Calculated properties

## In5RhHf (P4/mmm), at 2 GPa
vdW-DF-cx results
density of electronic states g(E) within roughly 0.2 eV on either side of the Fermi level: 0.405 states/eV per atom

## L12 SnPd3 (Pm-3m), -1% biaxial strain in the (001) plane
PBEsol results
V/N: 15.6 Å³/atom
lab value: unstrained SnPd3 (Pm-3m): volume = 15.61 Å³/atom (diffraction)

## Al5NiNbTa (Pmm2)
PBEsol results
incompressibility: 143 GPa

## Ti2Co3NiAl10 (Amm2), -0.8% uniaxial strain along [010]
EAM (force field) results
remark: doubtful: it relaxed to a cell whose proportions differ from the given one's by over 8%
V/N: 15.3 Å³/atom

## GaIn3As3Sb (Amm2)
SOGGA11 results
Debye temperature from elastic constants: 200.5 K

## ZnIrY2 (P4/mmm)
r²SCAN-L results
formation energy from the elements: -0.66 eV atom⁻¹

## InSc2CSn (P4/mmm), on the lattice of AgSc2CSn
r2SCAN results
density of electronic states g(E) within roughly 0.2 eV on either side of the Fermi level: 0.359 states/eV per atom

## NiTl2Cl5 (I4mm)
r²SCAN+SOC results
calculated electronic band gap: 0.76 eV

## gamma-manganese dioxide (C2/m)
PBEsol+U results
remark: not the ground state
largest atomic spin magnetic moment: 3.137 μ_B
lab value: MnO2 (P42/mnm): ordered moment = 2.34 μB (for Mn)

## AgCo4Ti5 (P4/mmm)
SevenNet-l3i5 (machine-learned potential) results
lowest ω_opt(Γ) (< 0 if imaginary): 40.21 1/cm

## lutetium scandate (R3m)
PBEsol results
formation energy from the elements: -3.57 eV atom⁻¹

## Ag2Hg5V (I4/mmm)
HSEsol results
calculated electronic band gap: 0.00 eV

## Rb2GeBr4 (I4/mmm)
WC results
Voigt–Reuss–Hill shear modulus: 7.54 GPa
aggregate Young's modulus Y (VRH): 19.98 GPa
elastic stiffness c11: 46.35 GPa
elastic stiffness c12: 4.36 GPa
elastic stiffness c13: 8.76 GPa

## WLiRbO4 (P6_3)
PBEsol results
calculated smallest direct gap: 4.792 eV

## CdMg5S2Se4 (P1)
PET-MAD-S 1.6 (machine-learned potential) results
remark: without LO-TO splitting
maximum zone-center phonon frequency (no LO-TO splitting): 337 1/cm

## Ni2RhIr7 (P3m1), +1.5% uniaxial strain along [0001]
MACE-MPA-0 (machine-learned potential) results
ΔE vs. the undeformed cell: 3.192 meV atom⁻¹
uniaxial stress (tension positive): 4.921 GPa